First-principles data

| Crystal | Symmetry | Theory | Computed VBM–CBM gap [eV] | measured |
|---|---|---|---|---|
| CuIr5S8 | F-43m, #216 | HSE06 | 0.00 | - |
| Mg2Rh4SnZr | P4/mmm, #123 | HSE06 | 0.00 | - |
| B4Co2La2Rh3 | Fmmm, #69 | r2SCAN | 0.00 | - |
| Ba3NiO9Ru2 | P63/mmc, #194 | HSE06 | 2.57 | - |
| Ba5Ga4 | C2/m, #12 | r2SCAN | 0.00 | - |
| CSc4Sn2 | I4/mmm, #139 | HSE06 | 0.00 | - |
| CaF4Fe | I4/mcm, #140 | HSE06 | 4.07 | - |
| Mg8PtSi2 | C2/m, #12 | r2SCAN | 0.00 | - |
| GeSb2Sc6Te3 | C2/m, #12 | r2SCAN | 0.00 | - |
| palladium diselenide | Cmce, #64 | r2SCAN+rVV10 | 0.00 | PdSe2 (layered pentagonal, Pbca): band gap = 0.49 eV (300 K, photoconductor spectral response) |
| FrO8PtS2 | P-1, #2 | HSE06 | 1.74 | - |
| BaLu2O10Si3 | P21/m, #11 | HSE06 | 6.58 | - |
| Li2BeCl4 | I-42m | HSE06 | 7.61 | - |
| C13H17NO2S | P-1, #2 | HSE06 | 4.15 | - |
| orthorhombic perovskite sodium magnesium hydride | - | HSE06 | 4.53 | - |
| Ag2CuZn6 | Cmmm, #65 | r2SCAN | 0.00 | - |